{"compound": "Sn3SeTe2", "space_group": "P-3m1", "system": "+1.2% biaxial strain parallel to (0001)", "method": "PET-OMAD-S (machine-learned potential)", "remark": "without LO-TO splitting", "top zone-centre optical mode [cm-1]": 134}
{"compound": "Co-V compound CoV2", "space_group": "Fm-3m", "method": "GGA-PBE", "remark": "without LO-TO splitting", "top zone-centre optical mode [cm-1]": 253}
{"compound": "wurtzite indium(III) antimonide", "method": "LDA", "remark": "without LO-TO splitting", "top zone-centre optical mode [cm-1]": 182, "experiment": "InSb (zincblende, F-43m): highest zone-centre phonon 179.6 cm⁻¹ (300 K, polarized micro-Raman)"}
{"compound": "lutetium scandate (LuScO3)", "space_group": "R3m", "system": "[0001] axis strained by +3%, remaining dimensions unchanged", "method": "PET-OMat-S (machine-learned potential)", "remark": "without LO-TO splitting", "top zone-centre optical mode [cm-1]": 571}
{"compound": "Nb-Mo compound NbMo2", "space_group": "P-3m1", "method": "GGA-PBEsol", "remark": "without LO-TO splitting", "top zone-centre optical mode [cm-1]": 240}
{"compound": "GeSe", "system": "sheet, -2% biaxial strain in its plane", "method": "LDA", "remark": "without LO-TO splitting", "top zone-centre optical mode [cm-1]": 230}
{"compound": "tungsten(VI) oxide (WO3)", "space_group": "Pm-3m", "system": "uniaxially strained by -3% along [110]", "method": "GGA-PBEsol", "remark": "without LO-TO splitting", "top zone-centre optical mode [cm-1]": 616}
{"compound": "NaBiZr2O6", "space_group": "Amm2", "method": "GGA-PBE", "remark": "without LO-TO splitting", "top zone-centre optical mode [cm-1]": 741}
{"compound": "zincblende aluminium phosphide", "system": "+1.2% biaxial strain parallel to (110)", "method": "GFN1-xTB (tight binding)", "remark": "without LO-TO splitting", "top zone-centre optical mode [cm-1]": 363, "experiment": "unstrained AlP (F-43m): zone-centre TO phonon 54.6 meV (300 K)"}
{"compound": "magnesium tin arsenide Mg6SnAs", "space_group": "Amm2", "method": "PET-OMat-S (machine-learned potential)", "remark": "without LO-TO splitting", "top zone-centre optical mode [cm-1]": 281}
{"compound": "ordered CdSe0.5Te0.5", "space_group": "R3m", "system": "+1.5% biaxial strain parallel to (0001)", "method": "PET-OMat-S (machine-learned potential)", "remark": "without LO-TO splitting", "top zone-centre optical mode [cm-1]": 161}
{"compound": "cesium titanium phosphide CsTi2P2", "space_group": "I4/mmm", "method": "MACE-MPA-0 (machine-learned potential)", "remark": "without LO-TO splitting", "top zone-centre optical mode [cm-1]": 313}
{"compound": "Pb2MgS2Se", "space_group": "P-3m1", "method": "GGA-PBEsol", "remark": "without LO-TO splitting", "top zone-centre optical mode [cm-1]": 245}
{"compound": "ordered Mg0.25Zn0.75Se", "space_group": "P3m1", "system": "using the MgZn3S4 cell parameters", "method": "GGA-PBEsol", "remark": "without LO-TO splitting", "top zone-centre optical mode [cm-1]": 392}
{"compound": "ordered Mg0.75Cd0.25F2", "space_group": "Pm-3m", "method": "GGA-PBE", "remark": "without LO-TO splitting", "top zone-centre optical mode [cm-1]": 468}
{"compound": "Pt-Pd-Fe compound PtPdFe2", "space_group": "C2/m", "method": "SevenNet-0 (machine-learned potential)", "remark": "without LO-TO splitting", "top zone-centre optical mode [cm-1]": 234}
{"compound": "ordered Hg0.25Zn0.75S", "space_group": "Pm", "system": "+3% (010) biaxial strain, out-of-plane dimension fixed", "method": "r²SCAN", "remark": "without LO-TO splitting", "top zone-centre optical mode [cm-1]": 312}
{"compound": "1T-hafnium diselenide", "space_group": "P-3m1", "method": "r2SCAN+rVV10", "remark": "without LO-TO splitting", "top zone-centre optical mode [cm-1]": 222}
{"compound": "ordered Sn0.5Ge0.5O2", "space_group": "Cmmm", "system": "uniaxially strained by +1.5% along [100]", "method": "GGA-PBE", "remark": "without LO-TO splitting", "top zone-centre optical mode [cm-1]": 734}
{"compound": "SbAlPAs", "space_group": "Pmn2_1", "method": "GGA-PBEsol", "remark": "without LO-TO splitting", "top zone-centre optical mode [cm-1]": 433}
{"compound": "yttrium calcium selenide Y2CaSe4", "space_group": "Fd-3m", "method": "PET-OMAD-S (machine-learned potential)", "remark": "without LO-TO splitting", "top zone-centre optical mode [cm-1]": 230}
{"compound": "hexagonal molybdenum phosphide", "method": "GGA-PBE", "remark": "without LO-TO splitting", "top zone-centre optical mode [cm-1]": 398, "experiment": "highest zone-centre phonon 409 cm⁻¹ (single crystal, Raman at room temperature)"}
{"compound": "hafnium tantalum oxide HfTaO4", "space_group": "P2_1/c", "method": "MACE-MPA-0 (machine-learned potential)", "remark": "without LO-TO splitting", "top zone-centre optical mode [cm-1]": 601}
{"compound": "delafossite copper indium oxide", "space_group": "R-3m", "system": "-2% biaxial strain parallel to (0001)", "method": "PET-OMat-S (machine-learned potential)", "remark": "without LO-TO splitting", "top zone-centre optical mode [cm-1]": 634, "experiment": "unstrained CuInO2 (3-layer polytype, R-3m): highest zone-centre phonon 678 cm⁻¹ (powder, Raman)"}